| Formula | Space group | Case | Functional | Volume per atom [Å³/atom] | measured |
|---|---|---|---|---|---|
| A15 Mo3Ga | - | - | r2SCAN+SOC | 15 | volume 15.06 Å³/atom (65 K, diffraction) |
| Mg2LiY | P4/mmm | 4/4 superlattice | r2SCAN | 24 | - |
| Cd2ZnHgS4 | Pm | 1/1 superlattice | PET-OMat-S (machine-learned potential) | 25 | - |
| AlB2-type HfB2 | - | - | PET-OMat-S (machine-learned potential) | 10 | volume 9.90 Å³/atom (diffraction) |
| USb2O6 | C2/m | - | HSE06+D3(BJ) | 15 | volume 14.96 Å³/atom (diffraction) |
| CaPb2Te3 | Immm | - | HSE06 | 34 | - |
| rutile NbO2 | - | - | PBEsol | 12 | NbO2 (I41/a): volume 11.68 Å³/atom (diffraction) |
| Mg2Ag2AsP | P4/nmm | 4 + 4 superlattice | r2SCAN+D3(BJ) | 18 | - |